Calculations on Er2AlTe in Cmcm (temperature: 300) with Boltzmann equation in r2SCAN yield a mean relative spectral width of the phonon modes at 300 K from Boltzmann transport theory at the r²SCAN level of 0.88 % and a fractional contribution of intermode tunnelling to κph at T = 300 K from the phonon Boltzmann equation in r2SCAN of 1.45 %.

With r2SCAN+rVV10, we obtain for K2AgP in Cmcm a computed E_gap of 1.44 eV.

Calculations on BaLaAgTe3 in Cmcm with r2SCAN meta-GGA yield a computed E_gap of 1.37 eV.

With r2SCAN+rVV10, we obtain for tetragonal GdAgTe₂ in P4̄2₁m a largest local moment of 7.02 Bohr magnetons, a saturation magnetization of 0.00 T and an energy by which FM order is favored over the best competing order of -1 meV per magnetic atom.

Calculations on KSbS2 in C2/c with HSE06 hybrid DFT yield a computed E_gap of 2.30 eV. In experiments on KSbS2 (C2/c), the band gap is 1.67 eV (polycrystal, 300 K, database entry flagged as not calculated).

With r2SCAN meta-GGA, we obtain for Li5Ni9P7 in P-6 a mass density of 5.16 g/cm³, an E_compound − E_competing phases of -6 meV atom⁻¹, a cohesive energy of 4.18 eV atom⁻¹ and a total DOS at the Fermi energy of 0.32 per eV per atom.

Calculations on tetragonal Ba₂ZnGe₂O₇ in P4̄2₁m with r2SCAN+rVV10 yield a total magnetic moment per atom of 0.00 μB per atom.

Calculations on monoclinic Bi₂Mn₁₃Al₄Si₂O₂₈ in C2/m with r2SCAN+U (remark: the magnetic order is undecided) yield a largest local moment of 4.29 Bohr magnetons, a saturation magnetization of 0.10 T and an energy by which FM order is favored over the best competing order of -47 meV per magnetic atom.

With r2SCAN meta-GGA, we obtain for the (4̄11) face of triclinic YIn₃Al₈Sb₁₂ in P1 a surface energy of 0.57 J m-2.

With r2SCAN meta-GGA, we obtain for the (100) face of monoclinic Ag₄CdGe₂S₇ in Cc a surface energy of 0.37 J m-2.

Calculations on In7GaO12 in C2/c with HSE06 hybrid DFT (remark: or more) yield a HSE06 minimum direct CB1–CB2 splitting near the CBM of 3 eV.

Calculations on chalcopyrite AgInSe2 in I-42d with r2SCAN+rVV10 yield a K0 of 54 GPa. In the lab, it shows a bulk modulus of 42 GPa (chalcopyrite).